r2SCAN run on Mg2Co3Ga (space group R-3m, rhombohedral), neutral vacancy on the Co sublattice (V_Co), relative to the pure elements, supercell of 24 atoms finished: formation energy = 1.58 eV
r2SCAN run on V2OH4 (space group C2/m) finished: density = 4.147 g/cm³, mean distance to the nearest neighbour = 1.793 Å, lattice constant a = 5.321 Å, lattice constant b = 3.068 Å, lattice constant c = 6.235 Å, β of the conventional cell = 106.5 °
PBEsol run on (110) inverse Heusler Fe2CoAl surface, 6.0 Å thick film finished: work function = 4.86 eV
r2SCAN run on (101) ordered Rb2S0.5Se0.5 surface (space group P4/mmm, tetragonal), 13.5 Å thick film finished: electron affinity = 0.87 eV
r2SCAN+rVV10 run on NaBi2TaO6 (space group R3, rhombohedral), neutral vacancy on the Ta sublattice (V_Ta), relative to the pure elements, supercell of 40 atoms (remark: doubtful: it includes the strain energy of another functional's geometry) finished: formation energy = 14.11 eV
optB88-vdW run on Ba4Sr3Ca2 (space group C2/m) (remark: doubtful: it includes the strain energy of another functional's geometry) finished: formation energy = 0.03 eV/atom
r2SCAN+SOC run on Ta2AgAl3 (space group P63/mmc) finished: computed band gap = 0.00 eV
r2SCAN+D3(BJ) run on ordered Hf0.75Zr0.25S1.25Se0.75 (space group P3m1, trigonal), Bi-on-Hf substitution (Bi_Hf) (site 2 of 3), 1 out of 9 finished: substitution energy = 5.21 eV
r2SCAN run on (100) ordered Ga0.8Al0.2P0.8As0.2 surface (space group I-4m2, tetragonal), 7.8 Å thick film finished: electron affinity = 4.09 eV
r2SCAN run on Nb6Mo5Al (space group C2/m) finished: density of states within about 0.4 eV of the Fermi level = 0.617 states/eV per atom
rev-vdW-DF2 run on La3Pd4 (space group R-3, rhombohedral) finished: density of states within about 0.4 eV of the Fermi level = 0.613 states/eV per atom
OFR2 run on HfPdCu (space group P4/mmm) (remark: doubtful: it includes the strain energy of another functional's geometry) finished: formation energy = -0.53 eV/atom
PBEsol run on (11-20) RbHgTlCl6 surface (space group P312, trigonal), 10.2 Å thick film finished: surface energy = 0.12 J/m2
LDA run on (100) orthorhombic silver aluminate surface, 10.7 Å thick film finished: computed smallest direct gap = 1.101 eV
mBEEF run on CrSb3Se8 (space group R-3m, rhombohedral) finished: density of states within about 0.4 eV of the Fermi level = 0.296 states/eV per atom, spin polarisation near the Fermi level = -4.08 %, largest spin moment on one atom = 2.957 μB
HSE06 run on (10-10) MgHf2Ni4Al surface (space group P-3m1, trigonal), 3.6 Å thick film (remark: doubtful: it includes the strain energy of another functional's geometry) finished: surface energy = 2.47 J/m2
v2-sregTM run on NiO (space group Fm-3m), Au substituting for Ni, 3.7% Au (remark: not the ground state; doubtful: the moment doesn't fit the electron count, so bands are partly filled on this k-mesh) finished: net spin moment of the cell = 50.65 μB, largest spin moment on one atom = 1.663 μB
BEEF-vdW run on Ti2Ta2Co (space group I4/mmm, tetragonal), neutral antisite Ti on the Co sublattice (Ti_Co), supercell of 25 atoms (remark: doubtful: the average over energy may be far from the value at the Fermi level itself, and can even change the other way) finished: density of states within about 0.4 eV of the Fermi level = 1.157 states/eV per atom
r2SCAN+SOC run on AgCu2 (space group I4/mmm), (110) surface, 9.6 Å film (remark: doubtful: it includes the strain energy of another functional's geometry) finished: surface energy = 1.32 J/m2
LDA run on (11-20) Mg2YCu2Ge2 surface (space group R-3m, rhombohedral), 4.2 Å thick film finished: density of states within about 0.2 eV of the Fermi level = 0.534 states/eV per atom
HSE06 run on CsLaCdTe3 (space group Cmcm, orthorhombic), neutral vacancy on the Cd sublattice (V_Cd), supercell of 36 atoms finished: mean outward shift of the defect site's first shell of neighbours = -0.423 Å, largest shift of a host atom = 1.029 Å
PBEsol run on CdI2 (cadmium iodide), neutral vacancy on the I sublattice (V_I) in a sheet, supercell of 36 atoms (remark: doubtful) finished: work function = 3.73 eV
r2SCAN run on BaNb4O6 (space group P4/mmm, tetragonal), Sr-on-Ba substitution (Sr_Ba), 1 out of 4 finished: lattice constant a = 4.188 Å, lattice constant c = 8.185 Å, mean distance from the doped site to its 12 nearest neighbours = 2.883 Å, change in volume per atom = -0.575 %
PBEsol run on MgCu2Zn4 (space group I4/mmm, tetragonal) finished: lowest optical phonon at the zone centre (negative if imaginary) = 82.23 cm⁻¹
PBEsol run on TaGe2 (tantalum digermanide) (space group P6_222, hexagonal) finished: volume = 15.9 Å³/atom; vs experimental value: volume 15.79 Å³/atom (diffraction)
HSE12 run on CdZn2STe2 (space group P3m1), (11-20) surface, 8.5 Å film finished: computed band gap = 2.78 eV
PBEsol run on ordered ZnSn0.5Si0.5N2 (space group Pmn2_1, orthorhombic) finished: mean electron effective mass = 0.20 m_e
HSE06 run on Cd2HgTe3, (010) thin film, ~14 Å thick ({110} of the parent cubic lattice), outermost Te replaced by Se finished: computed smallest direct gap = 1.436 eV
r2SCAN run on NbRhNi4 (space group F-43m, cubic), Cr-on-Nb substitution (Cr_Nb), 1 out of 4 finished: substitution energy = 1.90 eV
r2SCAN run on (11-20) ScAgSn surface (space group P-6m2, hexagonal), 9.3 Å thick film finished: density of states within about 0.2 eV of the Fermi level = 0.753 states/eV per atom
PBEsol run on B2CSe (space group I-42d) finished: volume = 9.7 Å³/atom
r2SCAN+D3(BJ) run on ZrCl (zirconium monochloride) (space group P-3m1, trigonal), two-dimensional crystal, 2-layer finished: computed band gap = 0.00 eV